Calculated properties

With PBEsol, we obtain for sulfur-site arsenic (As_{S}) in 1T-lithium titanium disulfide [#164] (with 5.56% arsenic) an a-axis lattice constant of 3.399 angstrom, a lattice constant c of 6.196 angstrom, an average distance from the dopant site to its 6 nearest neighbors of 2.541 angstrom and an atomic volume change ΔΩ/Ω_0 of 0.929 %.
With LDA, we obtain for β-cobalt aluminide(110) surface (slab thickness = 11.9 Å) a N(E) within ~0.2 eV of E_F of 0.475 states/eV per atom.
Calculations on CsKMg2F6 [Fm-3m] with mBJ yield a directional harmonic mean hole mass ⟨1/m_h*⟩⁻¹ of 1.520 m_e.
Calculations on manganese-site nickel (Ni_{Mn}) in MnZn intermetallic [#221] (with 12.5% nickel) with PBEsol yield a N(E) within ~0.4 eV of E_F of 0.614 states/eV per atom, a near-E_F spin polarization of -44.98 %, a net spin magnetic moment per cell of 19.17 μB and a largest single-site spin moment (m_max) of 2.808 μB.
Calculations on a neutral B vacancy in MnB2 [P6/mmm] (24-atom cell, B-rich) with r2SCAN (remark: doubtful: it includes the strain energy of another functional's geometry) yield a ΔE_f of 0.78 eV.
Calculations on tellurium-site antimony (Sb_{Te}) in TiRuTe (titanium ruthenium telluride) [#216] (sublattice concentration 1/8) with r2SCAN (remark: doubtful: the moment doesn't fit the electron count, so bands are partly filled on this k-mesh) yield a calculated maximum bandgap in the neighbourhood of the Fermi energy of 0.882 eV and a calculated HOMO-LUMO energy gap ΔE_HL of 0.000 eV.
With r2SCAN, we obtain for Ce3ZrO8 (cerium zirconium oxide) [#221] a directional harmonic mean hole mass ⟨1/m_h*⟩⁻¹ of 2.015 m_e, a G_H of 83.60 GPa, a Young's modulus E in the Hill approximation of 220.9 GPa, a highest phonon frequency at q = 0 for the cell used in the calculation of 612.2 1/cm, a Poisson's ratio from the Hill-averaged bulk and shear moduli of 0.321 and an aggregate compressional wave velocity V_P of 6.770 km s⁻¹.
Experimentally, Au (Fm-3m) has a mean surface energy of 1.41 J/m² (at melting point, in vacuum, zero creep). With revPBE, we obtain for the (111) surface of Au [Fm-3m] (11.8 Å film) a γ_surf of 0.88 J/m^2.
Experimentally, bulk NaSbTe2 (alloy, Fm-3m) has a band gap of 0.47 eV. With HSE06@PBE, we obtain for NaSbTe2(11-20) surface [#156] (slab thickness = 15.6 Å) (remark: doubtful: the cells may differ in a second way, such as a distortion that only some of them made, so their differences needn't come from the stated change) a calculated electronic band gap of 1.43 eV.
With LDA, we obtain for B2 CoBe(110) surface (slab thickness = 11.0 Å) (remark: doubtful: it includes the strain energy of another functional's geometry) a γ_surf of 3.23 J/m^2.
Calculations on S substituting for N (site 6 of 6) in In5AlN6 [P3m1] (1 in 18) with PBEsol (remark: doubtful) yield a substitutional energy of -0.05 eV.
With r2SCAN, we obtain for the (10-10) surface of Pd3PtTe4 [P-3m1] (7.2 Å film) a N(E) within ~0.2 eV of E_F of 0.445 states/eV per atom.
Calculations on an atomically thin sheet of PbCdI4 (lead cadmium iodide) [#10] (2 monolayers) with HSE06 yield a calculated electronic band gap of 3.05 eV.
With HSE06@PBE, we obtain for a sheet of BiSbSeTe2 [R3m] (2 layers) a calculated electronic band gap of 0.76 eV.
Calculations on an atomically thin sheet of SnGeS4 [#10] (3 monolayers) with PBE0@PBE yield a calculated minimum direct band gap of 2.517 eV.
With PET-OMAD-S (machine-learned potential), we obtain for potassium-site strontium (Sr_{K}) in K2SbNbO6 [#25] (sublattice concentration 1/8) a substitutional energy of -2.90 eV.
With LDA, we obtain for VTiGe2Si2(100) surface [#5] (slab thickness = 6.3 Å) a N(E) within ~0.2 eV of E_F of 0.707 states/eV per atom.
With PBE+D3(BJ), we obtain for BiSb3Se4Te2 [#6] (remark: doubtful: the gap is so narrow that the bands may be inverted) a directional harmonic mean hole mass ⟨1/m_h*⟩⁻¹ of 0.114 m_e.
With PET-OMAD-S (machine-learned potential), we obtain for tungsten-site vanadium in a sheet of WSe2 (tungsten diselenide) (sublattice concentration 1/12) a substitutional energy of -0.69 eV.
Calculations on the (100) facet of HfTi2 intermetallic [#12] (slab thickness = 7.3 Å) with PET-MAD-S 1.6 (machine-learned potential) yield a γ_surf of 1.95 J/m^2.
With PBE, we obtain for CoNi2Sn2S2 (cobalt nickel tin sulfide) [#12] a net spin moment of 0.12 μ_B/atom.
Calculations on a neutral Fe vacancy in grattarolaite (Fe3PO7) [R3m] (33-atom cell, from the pure elements) with PBE (remark: not the ground state; doubtful) yield a ΔE_f of 4.30 eV.
Calculations on the (110) facet of ZrCu2Cd intermetallic [#225] (slab thickness = 6.8 Å) with SevenNet-0 (machine-learned potential) yield a γ_surf of 1.28 J/m^2.
Calculations on an atomically thin sheet of WSSe [#160] (layer number N = 1) with PBE+rVV10L yield a directional harmonic mean hole mass ⟨1/m_h*⟩⁻¹ of 0.474 m_e.